MnCs2Br6 (Fm-3m), (111) surface, 12.2 Å slab
functional: HISS
calculated band gap E_g: 1.59 eV

MnSbTe, neutral Te-on-Sb antisite in a sheet, 36-atom cell
functional: HSE03
remark: doubtful: this k-mesh is coarse for a metal
WF: 4.55 eV

ThCaI6 (C2/m), atomically thin sheet, 3-layer-thick film
functional: r2SCAN+D3(BJ)
E_vac − E_VBM: 6.70 eV

AgAuTe (C2/m)
functional: DFT (PBEsol)
calculated band gap E_g: 0.00 eV

Cu3Pt3Co (R3m)
functional: EAM (force field)
volume per atom: 13.2 A^3/atom

WNb2Si2 (P4/mbm), (100) surface, 9.8 Å slab
functional: HISS+SOC
remark: doubtful: it includes the strain energy of another functional's geometry
surface energy σ: 2.77 J m-2

SrIrRh2Ga4 (R-3m), Na substituting for Sr, 1 in 4
functional: MACE-MPA-0 (machine-learned potential)
ΔE_sub: 1.36 eV

Rb3ScF6 (Fm-3m)
functional: DFT-LDA
volume per atom: 18.5 A^3/atom

HfWO4 (I41md), (110) surface, 7.2 Å film
functional: DFT (PBEsol)
surface energy σ: 1.29 J m-2

V3GaIn2C3Ge3, atomically thin sheet
functional: MS2
remark: doubtful: it includes the strain energy of another functional's geometry
ΔE_mix vs. isostructural 2D InVCGe and 2D GaVCGe: -10.29 meV atom⁻¹

WMoS4 (P-6m2), neutral S-on-W antisite, 24-atom cell
functional: r2SCAN+D3(BJ)
calculated widest DOS gap near the Fermi level E_F: 0.272 eV
calculated gap between the highest occupied and lowest unoccupied levels: 0.243 eV
experiment: undoped WMoS4 (alloy, P63/mmc): band gap 1.4 eV (photoluminescence at ambient conditions)

Ca2LaAg2Ge2 (R-3m), (11-20) surface, 6.8 Å film
functional: DFT (PBEsol)
WF: 3.33 eV

Ga3Co4Mn (R-3m), neutral V_Co (8-fold site), 32-atom supercell
functional: r2SCAN meta-GGA
average outward displacement of the defect's nearest neighbors: -0.057 angstrom
maximum change in position of a host atom: 0.074 angstrom

CrCo2Ga (P4/mmm), neutral Co vacancy, 32-atom cell
functional: DFT (PBEsol)
electronic DOS in a window of about ±0.4 eV centered on the Fermi energy: 0.903 states/eV per atom

Sr2NiGe2 (C2/m), (010) surface, 4.3 Å film
functional: HSE06 hybrid DFT
remark: doubtful: it includes the strain energy of another functional's geometry
surface energy σ: 0.63 J m-2

Al2InZn2 (I4/mmm)
functional: PET-OMat-S (machine-learned potential)
volume per atom: 19.2 A^3/atom

BaSr3Pd (Cmc21)
functional: PET-MAD-S 1.6 (machine-learned potential)
K_0: 16 GPa

MoVN (P4/nmm), (100) surface, 7.2 Å slab
functional: vdW-DF2
remark: doubtful: it includes the strain energy of another functional's geometry
surface energy σ: 2.18 J m-2

Rh3Mn2Sb (P-3m1), (10-10) surface, 15.0 Å slab
functional: SevenNet-0 (machine-learned potential)
surface energy σ: 1.60 J m-2

LiFe2P2 (Fmmm)
functional: HSE06 hybrid DFT
electronic DOS in a window of about ±0.4 eV centered on the Fermi energy: 0.461 states/eV per atom

GdNbO4 (C2/c), (010) surface, 16.5 Å film
functional: HISS
calculated band gap E_g: 5.58 eV
experiment: GdNbO4 (C2/c): optical gap 4.93 eV (from a fit that allows for excitons, at an unstated temperature, by diffuse reflectance, on a powder)

Mo3Ti4HfSi8 (Pmm2), In_Si (site 2 of 4), sublattice concentration 1/16
functional: DFT-LDA
remark: doubtful: it includes the strain energy of another functional's geometry
ΔE_sub: 1.27 eV

Al2Ga4Ca3 (C2/m), neutral Al_Ca (13-fold site), 27-atom supercell
functional: HSE06 hybrid DFT
electronic DOS in a window of about ±0.4 eV centered on the Fermi energy: 0.324 states/eV per atom

GaCuZr (P-6m2), (11-20) surface, 6.2 Å slab
functional: r2SCAN meta-GGA
WF: 4.27 eV